Compound  Symmetry  Case  Functional  Remark  Result  measured
InBSb$_{2}$  R3m, no. 160  -  DFT (LDA)  -  formation energy per atom 0.45 eV/atom  -
ScPb2SbO6  Fm-3m  -0.5% biaxial strain in the (111) plane  SevenNet-l3i5 (machine-learned potential)  doubtful: the cells may differ in a second way, such as a distortion that only some of them made, so their differences needn't come from the stated change  mean atomic volume 13.7 Å3/atom  -
alpha-germanium telluride  -  +0.8% (0001) biaxial strain  PET-MAD-S 1.6 (machine-learned potential)  -  mean atomic volume 28.0 Å3/atom  unstrained GeTe (Fm-3m): volume 27.16 Å³/atom (diffraction)
GaAl3As3Sb  Ima2  -  PET-OMat-S (machine-learned potential)  -  formation energy per atom -0.34 eV/atom  -
Ta$_{2}$TiCN$_{2}$  Pm, no. 6  -  WC  -  theoretical bandgap energy 0.00 eV  -
FeCoB$_{2}$  Cc, no. 9  -  DFT-PBE  -  DOS within ~0.4 eV of E$_{F}$ 0.720 states/eV per atom; spin polarisation near the Fermi level -50.89 %; largest atomic spin magnetic moment 1.016 μ_B; relative energy vs. P21/m ordering 6.001 meV per atom  -
CoNiCuAl  P4mm  -  DFT-PBE  -  DOS within ~0.2 eV of E$_{F}$ 0.841 states/eV per atom; spin polarisation near the Fermi level -51.61 %; largest atomic spin magnetic moment 1.504 μ_B  -
InSbS2  P-6m2  -  DFT-r2SCAN  doubtful: it includes the strain energy of another functional's geometry  formation energy per atom -0.05 eV/atom  -